DFT results

formula	symmetry	case	method	remark	volume [Å³/atom]	experiment
Al4Pb	I4/m	-	mBEEF	-	19	-
tetragonal HgZnSe₂ (mercury zinc selenide)	I4̄2d, tetragonal	-	PBEsol	-	25	-
orthorhombic InGa₂AlAs₄ (indium gallium aluminum arsenide)	Pmm2, orthorhombic	-1.6% biaxial strain in the (001) plane	PBEsol	-	24	-
hexagonal LaPdSi (lanthanum palladium silicide)	P6̄m2, hexagonal	+1.2% uniaxial strain along [1-100]	PBEsol	-	22	-
monoclinic SrLi₂GeS₂Se₂	C2, monoclinic	-2% biaxial strain in the (001) plane	PET-OMat-S+D3(BJ) (machine-learned potential)	-	21	-
tetragonal intermetallic Ni₅Ag	P4/mmm, tetragonal	-	OFR2	-	11	-
cubic zinc hexafluorostannate (ZnSnF₆)	Fm3̄m, cubic	-	MS1	-	16	ZnSnF6 (R-3): volume = 13.55 Å³/atom (diffraction)
KCd2InSe4	I-42m	+3% biaxial strain in the (001) plane	MACE-MPA-0 (machine-learned potential)	doubtful: it relaxed to a cell whose proportions differ from the given one's by over 8%	32	-
Pd7In	I4/mmm	+1% uniaxial strain along [100]	PBEsol	-	15	-
AlBP2	P-4m2	at 4 GPa	PET-MAD-S 1.6 (machine-learned potential)	-	15	-
HfTi2Au9	P-3m1	-	PBEsol	-	17	-
orthorhombic intermetallic ZrRuNiZn	Pmmm, orthorhombic	-	rSCAN	-	14	-
rhombohedral Zr₂GeC	R3m, rhombohedral	-	HISS	-	16	-
tetragonal FrCs₂TaO₄ (francium cesium tantalum oxide)	I4̄2m, tetragonal	-	HISS	-	26	-
trigonal InGeAlTe₃	P3m1, trigonal	-	SevenNet-0 (machine-learned potential)	-	30	-
orthorhombic HgZn₄Te₅ (mercury zinc telluride)	Imm2, orthorhombic	-	Stillinger-Weber (force field)	-	29	-
monoclinic Hf₂SnPtSe₈ (hafnium tin platinum selenide)	P2/m, monoclinic	-1.2% uniaxial strain along [100]	HSE06+D3(BJ)	-	23	-
hexagonal La₂Cu₂GeAl	P6̄m2, hexagonal	-	SG4	-	22	-
tetragonal Sr₂Co₂GaGe (strontium cobalt gallium germanide)	P4mm, tetragonal	-	SevenNet-l3i5 (machine-learned potential)	-	24	-
monoclinic intermetallic Cu₅In	C2/m, monoclinic	-	HSE06	-	14	-
BiSbS3	Pmn21	-	rVV10	-	26	-
hexagonal WMo₅C₆ (tungsten molybdenum carbide)	P6̄m2, hexagonal	-	SevenNet-l3i5 (machine-learned potential)	-	11	-
LiInP	P-3m1	-	PET-MAD-S 1.6 (machine-learned potential)	-	21	-
Zr6C2N	P-31m	-	HSE06	-	17	-